How well do first-principles methods describe Cu2WS4 (I-42m)?

Band gap
- calculated, PBE: 1.55 eV
- calculated, HSE06: 2.50 eV
- measured: 2.1 eV (powder, diffuse reflectance)